DFT results

At the PBEsol level, lead on the indium site (Pb$_\text{In}$) in AlInP$_2$ in P3m1 (11.1% Pb doping) shows a calculated widest DOS gap near the Fermi level E$_F$ of 0.552 eV and a calculated highest occupied to lowest unoccupied eigenvalue gap of 0.000 eV. In the lab, Al0.5In0.5P (alloy, F-43m) shows a smallest direct gap of 2.69 eV (film, 5 K).
According to PBE, the TaW(100) surface in Cmmm (9.7 Å thick) has a surface energy γ of 3.46 J/m².
At the PBE+D3(BJ) level, a 2D sheet of Mo$_2$O$_8$Zr in P$\bar{3}$m1 (layer count 1) shows an average distance from each atom to its closest neighbor of 1.791 Å, a vertical distance between the top and bottom atoms of 6.978 Å and a lattice parameter along the a axis of 5.912 Å.
According to LDA, Sn3PbSSe2Te in Pmmm has an atomic volume of 26.4 Å^3/atom.
At the PBEsol level, MnFe3 in R-3m shows a net spin moment of 1.77 μB/atom.
At the PBE level, MoN$_2$W in Cm shows a lattice parameter along the a axis of 12.50 Å, a b-axis length of 2.854 Å, a c of 7.580 Å, a crystal density of 12.61 g/cm³, an average distance from each atom to its closest neighbor of 2.175 Å and a cell angle beta (conventional cell) of 116.0 deg.
At the r2SCAN+D3(BJ) level, carbon on the nitrogen site (C$_\text{N}$) (site 4 of 5) in GaIn$_2$N$_5$Sc$_2$ in Cm (1 of 15 replaced) shows a total magnetization of the cell of 1 Bohr magnetons and a highest spin magnetic moment among all atomic sites of 0.365 Bohr magnetons.
According to PBEsol, lead on the tin site (Pb$_\text{Sn}$) in hexagonal Ni$_3$Sn (1 of 6 replaced) has a density of states N(E) averaged over approximately E$_F$ ± 0.4 eV of 0.761 states/eV per atom.
According to PBE, Sc3B5As4P4 in Pm has a density of states N(E) averaged over approximately E$_F$ ± 0.4 eV of 0.306 states/eV per atom.
At the LDA level, the GaInO$_4$Zn(11$\bar{2}$0) surface in R3m (6.6 Å thick) shows an ionisation energy of 6.61 eV.
At the PBEsol level, a neutral vacancy on the cadmium sublattice (V$_\text{Cd}$) in wurtzite CdTe in P6$_3$mc (36-atom supercell, Cd-rich conditions) shows an E$_{form}$ of 2.47 eV.
According to PBEsol, the alpha-cristobalite GeO$_2$(100) surface (5.0 Å thick) has a surface energy γ of 0.49 J/m².
According to PBEsol, the (11-20) surface of BiSb in R3m (8.9 Å film) has an ionisation energy of 4.36 eV.
At the r2SCAN level, Na2CuF4 in P21/c shows an average bond length from Cu to its 4 closest atoms of 1.913 Å.
At the optB88-vdW level, AlIn$_2$N$_5$Sc$_2$ in Imm2 (remark: doubtful) shows a directional harmonic mean hole mass ⟨1/m$_h$*⟩⁻¹ of 0.805 mₑ.
At the PBE level, a neutral vacancy on the nitrogen sublattice (V$_\text{N}$) (next to 6 W) in N$_3$TaW$_2$ in P$\bar{6}$m2 (24-atom host supercell, chemical potentials taken from the elemental phases) shows an E$_{form}$ of -0.49 eV.
At the rSCAN level, Na2Ag4S3 in C2/m (remark: doubtful: it includes the strain energy of another functional's geometry) shows a formation enthalpy of -0.52 eV atom⁻¹.
According to rVV10, Hf2S2SeTe in P3m1 has a compression modulus of 35 GPa.
According to PBE, AlIn$_2$N$_4$Sc in P$\bar{4}$2m has a lattice parameter along the a axis of 4.872 Å and a c of 4.773 Å.
According to PBE, SrCaSTe in R3m has a calculated smallest direct gap of 2.272 eV.
At the HSE06 level, a 2D sheet of Ga$_4$S$_2$SeTe (remark: doubtful) shows an EA of 3.76 eV.
At the PET-MAD-S 1.6 (machine-learned potential) level, Al2GaPAs2 in P1 shows a formation enthalpy of -0.59 eV atom⁻¹.
According to PBE, niobium on the tungsten site (Nb$_\text{W}$) in MoN$_3$TaW in R3 (doped at 1 in 4, biaxially strained by +0.75% in the (0001) plane) has an energy of substitution of -2.21 eV.
At the rev-vdW-DF2 level, B2 HfCo in Pm-3m (remark: not the ground state) shows a density of states N(E) averaged over approximately E$_F$ ± 0.2 eV of 1.037 states/eV per atom, a mean Fermi velocity ⟨v$_F$⟩ of 3.616 10⁵ m/s, a spin polarization P close to the Fermi level of -11.92 % and a highest spin magnetic moment among all atomic sites of 0.677 Bohr magnetons.
According to HSE06, post-perovskite CaIrO$_3$ (remark: doubtful) has a highest spin magnetic moment among all atomic sites of 0.481 Bohr magnetons.
At the HSEsol level, the BiCuOSe(100) surface in P4/nmm (4.0 Å thick) shows a calculated energy gap of 1.16 eV. In the lab, bulk BiCuOSe (ZrCuSiAs type, P4/nmm) shows a band gap of 0.8 eV.
According to PBE+D3(BJ), a sheet of Sb2SSeTe in R3m (1 layer) has a cleaving energy of 0.46 J/m².
At the PBE level, a (010)-cut slab of ReTi (approx. thickness: 9 Å, orientation: {110} (parent cubic basis), substitution: Al for outermost Ti) shows a work function Φ of 4.59 eV.
According to LDA, bromine on the sulfur site (Br$_\text{S}$) in β-NaS (1 of 16 replaced) (remark: doubtful: it includes the strain energy of another functional's geometry) has an energy of substitution of -0.57 eV.
According to PBE, a neutral vacancy on the niobium sublattice (V$_\text{Nb}$) (5-fold site) in a sheet of Nb$_2$O$_5$ (28-atom supercell, O-rich conditions) (remark: doubtful: it includes the strain energy of another functional's geometry) has an E$_{form}$ of 4.39 eV.
According to PBEsol, a 2D sheet of MoSe$_2$Te$_2$W in Pm (number of layers: 2) (remark: doubtful) has an EA of 3.83 eV.
At the HSEsol level, neutral lead on the bismuth site (Pb$_\text{Bi}$) (site 2 of 2) in Bi$_2$O$_6$PbZr in R3 (supercell of 30 atoms) shows a calculated widest DOS gap near the Fermi level E$_F$ of 1.662 eV, a calculated highest occupied to lowest unoccupied eigenvalue gap of 0.812 eV, a total magnetization of the cell of 1 Bohr magnetons and a highest spin magnetic moment among all atomic sites of 0.192 Bohr magnetons.